InB4O7 (Pmn21) by r2SCAN shifted to the HSE06 gap -> a-axis refractive index at 589 nm 1.40, refractive index for 589 nm light polarised parallel to the b-axis 0.56, RI at 589 nm (along c) 0.81
InCeSe₂ (R3̄m) by r2SCAN+rVV10 shifted to the HSE06 gap -> refractive index for 589 nm light polarised normal to the c axis 3.03, RI at 589 nm (along c) 3.11
C₁₇H₁₄O₆ (P1̄) by r2SCAN+rVV10 shifted to the HSE06 gap -> index of refraction at 589 nm along a principal axis tilted 16° from b 1.53, refractive index at 589 nm in a direction 33° from the a axis 2.04, n (λ = 589 nm, E at 32° to c) 2.35
Fe3Se4S2 (Pm) by r2SCAN shifted to the HSE06 gap -> refractive index for 589 nm light polarised parallel to the b-axis 4.62, n (λ = 589 nm, E at 39° to c) 5.12, refractive index at 589 nm in a direction 30° from the a axis 5.88
P₂Te₃O₁₁ (P2₁/c) by r2SCAN shifted to the HSE06 gap -> refractive index for 589 nm light polarised parallel to the b-axis 1.90, refractive index at 589 nm in a direction 6° from the a axis 1.99, principal refractive index at 589 nm (axis nearly normal to the ab plane) 2.01
Ge₂O₇S (Pmn2₁) by r2SCAN+rVV10 shifted to the HSE06 gap -> a-axis refractive index at 589 nm 1.63, refractive index for 589 nm light polarised parallel to the b-axis 1.65, RI at 589 nm (along c) 1.63
C4H16Cd2O15S (C2/c) by r2SCAN+rVV10 shifted to the HSE06 gap -> refractive index at 589 nm in a direction 16° from the a axis 1.52, n (λ = 589 nm, E at 33° to c) 1.58, refractive index for 589 nm light polarised parallel to the b-axis 1.62
YTeO₄F (C2/m) by r2SCAN shifted to the HSE06 gap -> refractive index for 589 nm light polarised parallel to the b-axis 1.70, refractive index at 589 nm in a direction 28° from the a axis 1.79, n (λ = 589 nm, E at 45° to c) 1.80
KOH·4H₂O (P2₁/c) by r2SCAN+rVV10 shifted to the HSE06 gap -> refractive index at 589 nm in a direction 33° from the a axis 1.45, n (λ = 589 nm, E at 42° to c) 1.47, refractive index for 589 nm light polarised parallel to the b-axis 1.47
Na3Ce2ScS6 (C2/m) by r2SCAN shifted to the HSE06 gap -> n(589 nm, E ⊥ ab) 2.07, refractive index for 589 nm light polarised parallel to the b-axis 2.21, a-axis refractive index at 589 nm 2.21
KEuN₄H₈ (C2/c) by r2SCAN shifted to the HSE06 gap -> refractive index at 589 nm in a direction 59° from the a axis 1.66, refractive index for 589 nm light polarised parallel to the b-axis 1.82, n (λ = 589 nm, E at 27° to c) 1.90
InMnLiF₆ (P4₂nm) by r2SCAN+U shifted to the HSE06 gap -> refractive index for 589 nm light polarised normal to the c axis 1.48, RI at 589 nm (along c) 1.51
CsK2AuO2 (Pnma) by r2SCAN shifted to the HSE06 gap -> a-axis refractive index at 589 nm 1.97, refractive index for 589 nm light polarised parallel to the b-axis 1.86, RI at 589 nm (along c) 2.01
hexagonal zinc monoselenide by r2SCAN shifted to the HSE06 gap -> refractive index for 589 nm light polarised normal to the c axis 2.60, RI at 589 nm (along c) 2.62; vs measured: ZnSe (F-43m): refractive index 2.4033 (polycrystal, at 10500 nm, 293 K), refractive index 2.62 (average index)
RhBe₂RbF₈ (R3̄m) by r2SCAN shifted to the HSE06 gap -> refractive index for 589 nm light polarised normal to the c axis 1.44, RI at 589 nm (along c) 1.46
Ca₆AsP₂I₃ (C2/m) by r2SCAN+rVV10 shifted to the HSE06 gap -> n(589 nm, E ⊥ ab) 2.55, refractive index for 589 nm light polarised parallel to the b-axis 2.60, a-axis refractive index at 589 nm 2.60